Calculations on the Ti-Ir-Al compound Ti2Ir3Al (P4/mmm) with r2SCAN meta-GGA yield a formation enthalpy of -1.01 eV/atom.

Calculations on strontium zirconium lead oxide (Sr4ZrPb3O12) (P-1) (+1.6% (010) biaxial strain, out-of-plane dimension fixed) with r2SCAN meta-GGA yield a wavenumber of the lowest-lying optical phonon at the Brillouin zone centre (negative if imaginary) of 71.45 cm-1, an average high-frequency dielectric constant of 5.247 and a polarization-averaged long-wavelength refractive index of 2.291.

Calculations on platinum tin sulfide (PtSnS) (Pca21) with DFT-LDA yield a calculated lowest direct band-gap energy E_dir of 0.762 eV.

With WC, we obtain for the Ba-Pt-Sn compound BaPtSn3 (I4mm) a mean density of states in a window of roughly ±0.2 eV centred on E_F of 0.343 states/eV per atom.

With r2SCAN meta-GGA, we obtain for lanthanum telluride (La5Te) (P4/mmm) a formation enthalpy of -0.50 eV/atom.

Calculations on ZrSnS2Se2 (Imm2) with r2SCAN meta-GGA yield an atomic volume of 25.6 Å^3/atom.

With DFT-LDA, we obtain for Nb2Hf2CN3 (Pmmm) a mean density of states in a window of roughly ±0.2 eV centred on E_F of 0.367 states/eV per atom.

Calculations on V2MoO8 (Cmm2) (-2.25% uniaxial strain along [010], other dimensions held) with GGA-PBEsol yield an E_strain of 6.272 meV per atom and a tension-positive uniaxial stress of -6.892 GPa.

With GGA-PBEsol, we obtain for Cd2Ge2P3Sb (C2) an atomic volume of 24.1 Å^3/atom.

With GGA-PBEsol, we obtain for KTlPb2Cl6 (R3) (+1% biaxial strain in the (10-10) plane) a static k value of 17.3.

With SG4, we obtain for SnCd2SiP4 (I-42m) (remark: doubtful: the gap is so narrow that the bands may be inverted) a conduction-band effective mass of 0.07 m0.

Calculations on AlCu (Cmmm) with HISS yield an atomic volume of 15.1 Å^3/atom. Experiment gives AlCu (C2/m) a volume of 14.03 Å³/atom (diffraction).